Computed values

AuAsTe [C2/m] | r²SCAN+rVV10 | volume 24.0 Å³/atom
(H3O)4HfNbF12 [P-1] | r²SCAN+rVV10 | volume 10.0 Å³/atom
Zr3ZnN [Cmcm] | r²SCAN+rVV10 | volume 17.0 Å³/atom
TiGaSi [Cmcm] | DFT (LDA) | volume 14.3 Å³/atom
perite (PbBiO2Cl) | DFT-r2SCAN | volume 19.8 Å³/atom [experiment: volume 19.49 Å³/atom (diffraction)]
Fe3Pd13 [Amm2] | DFT-r2SCAN | volume 14.6 Å³/atom
Sr3WN4 [Pmn21] | DFT-r2SCAN | volume 19.4 Å³/atom
FeCo2Al4 [I4/mmm] | DFT-r2SCAN | volume 13.1 Å³/atom
Ca2PdZn [R3m] | r²SCAN+rVV10 | volume 28.2 Å³/atom
ErNi2Ge2 [I4/mmm] | DFT-r2SCAN | volume 15.6 Å³/atom
zinc iron oxide [Imma] | r²SCAN+U | volume 10.6 Å³/atom [experiment: ZnFe2O4 (Fd-3m): volume 10.74 Å³/atom (diffraction)]
Pb4Sb3 [R-3m] | r²SCAN+rVV10 | volume 32.3 Å³/atom